Compound, Space group, System, measured, Theory, Volume [Å³ per atom]
TiNbN2, P4/mmm, -, -, rVV10, 10.5
hcp Co, -, -, volume 11.08 Å³/atom (diffraction), revPBE, 11.1
hcp Ti, -, -, volume 17.66 Å³/atom (diffraction), PBE, 17.3
Ga2AlP3, I-4m2, -0.5% uniaxial strain along [100], -, GFN1-xTB (tight binding), 22.1
MnFe6Co, P4/mmm, under biaxial strain of -0.5% in the (001) plane, -, MEAM (force field), 11.7
ZrNb5CN5, P3m1, [11-20] axis strained uniaxially by +3%, -, PBEsol, 10.9
Zr2WMo3N6, P3m1, -, -, PBEsol, 10.5
HfVO4, P4/mmm, -, -, PBEsol, 9.6
Ta3Mo2C5, Immm, -, -, PBE, 10.9
ordered InP0.5As0.5, P-4m2, -, -, PBE, 28.3
La2FeCoSi2, P-4m2, -0.5% biaxial strain in the (100) plane, -, PBE, 19.9
Ca2Hg3Ge, R-3m, -, -, PBE+D3(BJ), 24.2